At the HSE06 hybrid DFT level, Li2Pb2Se3 (C2/m) shows an average volume per atom of 26.3 Å³ per atom.

According to r2SCAN meta-GGA, ordered Cd0.5Zn0.5S (#156) has a volumetric mass density of 4.484 g/cc, a mean distance to the closest neighbouring atom of 2.409 Å, a cell parameter a of 3.964 Å, a c lattice constant of 19.75 Å and an average distance from the S site to its 4 nearest neighbors of 2.445 Å.

According to DFT-LDA, NaYO2 (P63/mmc) (+2% uniaxial strain along [11-20]) (remark: without LO-TO splitting) has a highest phonon wavenumber at q = 0 (without LO–TO splitting) of 525 1/cm.

At the PET-OMAD-S (machine-learned potential) level, Y2NBi (P4/nmm) (+2% biaxial strain in the (110) plane, other dimensions held) shows a lowest zone-center optical phonon frequency (negative if imaginary) of 47.57 1/cm.

At the vdW-DF3-opt2 level, ordered Rb0.5K0.5ZnP (#164) shows an average volume per atom of 24.7 Å³ per atom.

At the r2SCAN meta-GGA level, ordered Mg0.75Cd0.25O (#47) shows an average volume per atom of 10.4 Å³ per atom.

According to HSE06 hybrid DFT, scandium tantalate (#15) has a calculated bandgap energy of 5.39 eV.

At the PET-OMat-S (machine-learned potential) level, AlRu5 (#189) shows an enthalpy of formation of -0.07 eV/atom.

According to HSEsol, Cu2Ni (#139) has a density of states N(E) averaged over approximately EF ± 0.2 eV of 0.380 states/eV per atom and a mean Fermi speed of 7.633 10⁵ m/s.

According to r²SCAN+D3(BJ), HfSnTe4 (#12) has an average volume per atom of 32.0 Å³ per atom.

At the DFT (PBEsol) level, CuIn2Zr (#123) (with the lattice vectors of ZrAgIn2) shows a density of states N(E) averaged over approximately EF ± 0.2 eV of 0.390 states/eV per atom and a mean Fermi speed of 5.598 10⁵ m/s.

At the SG4 level, CaCdOS (#186) shows an electron band mass of 0.25 mₑ.

According to r2SCAN meta-GGA, NaGaVO4 (I-4) has a calculated bandgap energy of 0.42 eV.

According to r²SCAN+SOC, AgNi3 (#221) has a density of states N(E) averaged over approximately EF ± 0.2 eV of 1.001 states/eV per atom, a largest single-site spin moment (m_max) of 0.601 μB and a maximum absolute local orbital moment of 0.054 μB.

At the MACE-MPA-0 (machine-learned potential) level, Cr3SSe5V (#1) shows an aggregate shear-wave velocity VS of 2.696 km/s and a θD from the mean sound velocity of 327.2 K.

According to MN12-SX, vanadium monoselenide (#194) (remark: not the ground state) has a largest single-site spin moment (m_max) of 2.642 μB.

According to PET-OMat-S (machine-learned potential), BeCdHgSe3 (#44) has an enthalpy of formation of -0.46 eV/atom.

According to N12, AgCd2AlSe4 (I-42m) (remark: doubtful) has a low-frequency dielectric constant of 10.6.

At the DFT (PBEsol) level, Ta4NbW (C2/m) shows a bulk modulus of 218 GPa.

According to r²SCAN+D3(BJ), nitrogen (#63) (uniaxial strain ε = +3% along [010]) has a calculated minimum vertical band gap of 7.694 eV. Experiment gives N2 (Pa-3) an optical gap of 8.5 eV (film, 6 K, VUV absorption).

According to HSE06 hybrid DFT, AcLuTe3 (Cmcm) has an average volume per atom of 34.4 Å³ per atom.

At the optB88-vdW level, CdO6PtSn2 (#65) (P = 3 GPa) shows a density of states N(E) averaged over approximately EF ± 0.2 eV of 0.076 states/eV per atom.

At the HSE06+D3(BJ) level, GeScTe3 (#162) shows a calculated bandgap energy of 0.77 eV.

At the PBEsol+SOC level, VAu (P4/nmm) shows a calculated bandgap energy of 0.00 eV.

According to AM05+SOC, Rh3Sr2Zn (#166) (with the lattice vectors of La2Rh3Zn) has a calculated bandgap energy of 0.00 eV.

At the PET-OMat-S (machine-learned potential) level, AuNb3 (#223) (under biaxial strain of +3% in the (111) plane, other dimensions fixed) shows a lowest zone-center optical phonon frequency (negative if imaginary) of 54.76 1/cm.

At the DFT (PBEsol) level, Cd2MgSTe2 (#44) shows a lowest zone-center optical phonon frequency (negative if imaginary) of 33.02 1/cm, a lattice thermal conductivity at room temperature, averaged over x, y and z of 3.945 W m-1 K-1 and an average κL at room temperature (isotopically pure) of 4.006 W m-1 K-1.

According to MACE-MPA-0 (machine-learned potential), P2ScTi2Zr (#107) has an enthalpy of formation of -1.16 eV/atom.

At the r²SCAN+D3(BJ)-ATM level, ordered Na0.5Rb0.5BiS2 (#5) (remark: doubtful: it includes the strain energy of another functional's geometry) shows an enthalpy of formation of -0.88 eV/atom.

According to AM05, Ba2FLuO3 (#129) (remark: doubtful: it includes the strain energy of another functional's geometry) has an enthalpy of formation of -3.35 eV/atom.

According to DFT (PBEsol), wurtzite-stannite copper zinc silicon sulfide (ε = +2.25% along [001], all other strain components zero) (remark: doubtful) has a low-frequency dielectric constant of 9.9.

According to vdW-DF-cx, HgScAu2Si2 (P-6m2) has a calculated bandgap energy of 0.00 eV.